Simulation summary

[HLE17] monoclinic Ag2Pb2BrCl5 in Cm (remark: doubtful): m_h* (harmonic average over directions) = 1.416 m_e
[TM] rhombohedral TaNbMoP3 in R3: D(E) averaged from about 0.2 eV below to about 0.2 eV above E_F = 0.434 states/eV per atom
[AM05] Zr2VAuN in P4/mmm: calculated energy gap = 0.0 eV
[r²SCAN+SOC] tetragonal MgAu3 in I4/mmm: ΔH_f = -0.4 eV/atom
[HSE] SrZn2Cl5F in Cm: calculated energy gap = 5.8 eV
[GGA-PBEsol] monoclinic Sr2Ga3Al in Cm: compression modulus = 48 GPa
[r²SCAN] SrPbCdO2ICl in Cm, on the lattice of CaPbCdO2ICl (remark: without LO-TO splitting): top zone-centre optical mode = 491 cm-1
[r²SCAN] monoclinic MgCd2ZnSe4 in Pm, at 1 GPa (remark: without LO-TO splitting): top zone-centre optical mode = 286 cm-1
[r²SCAN] ZnCd2HgS3Se in Pm: cell volume per atom = 25 Å3/atom
[r²SCAN] trigonal ScInGa2N4 in P3m1, at 1.5 GPa: cell volume per atom = 13 Å3/atom
[r²SCAN] tetragonal Mg3Cu2Pb in P4/mmm: cell volume per atom = 19 Å3/atom
[GGA-PBEsol] tetragonal Ta2CrMn in P4/mmm: θ_D from elastic constants = 363.7 K
[GGA-PBEsol] chalcopyrite AgGaTe2, +1.5% biaxial strain in the (110) plane: min. optical phonon freq. at Γ (imag. as negative) = 33.14 cm-1
[r²SCAN] SrNiSi2 in R3m: cell volume per atom = 19 Å3/atom
[r²SCAN] 2H-SiGe, +1.2% shear strain between [11-20] and [0001]: calculated direct band gap = 0.776 eV
[PBEsol+D3(BJ)] monoclinic InSbF6 in C2/m, +2.25% shear strain between [100] and [010] (remark: doubtful: the cells may differ in a second way, such as a distortion that only some of them made, so their differences needn't come from the stated change): calculated energy gap = 2.9 eV
[r²SCAN] cubic TiTaNbRh in F-43m, on the lattice of TiTaMoRh (remark: doubtful): average v_F = 3.141 10⁵ m/s
[rVV10] OsO4 in I-42m, at 4 GPa (remark: without LO-TO splitting): top zone-centre optical mode = 974 cm-1
[PBE0+SOC] orthorhombic In2Ga3BP6 in Pmm2: calculated direct band gap = 1.786 eV
[HSE03] orthorhombic VNbSiGe in Pmm2, on the lattice of TiNbSiGe: calculated energy gap = 0.0 eV
[r²SCAN+rVV10+SOC] hexagonal FeGa2Si in P63/mmc: D(E) averaged from about 0.2 eV below to about 0.2 eV above E_F = 0.358 states/eV per atom
[r²SCAN] NbRh in P4/mmm, -0.8% biaxial strain in the (100) plane: c-axis lattice parameter = 3.820 Å, theoretical density = 10.49 g/cm^3, average nearest-neighbour interatomic distance = 2.776 Å, smallest first-neighbour distance of rhodium = 2.776 Å, longest Rh bond length in the first coordination shell = 2.870 Å, (100) out-of-plane strain = 0.727 %; vs experimental value: unstrained NbRh (P4/mmm): a = 2.842, c = 3.809 Å (diffraction)
[AM05] hexagonal LaCuIn in P63/mmc: D(E) averaged from about 0.2 eV below to about 0.2 eV above E_F = 0.817 states/eV per atom
[OFR2] rhombohedral Al4P3As in R3m: m_h* (harmonic average over directions) = 0.361 m_e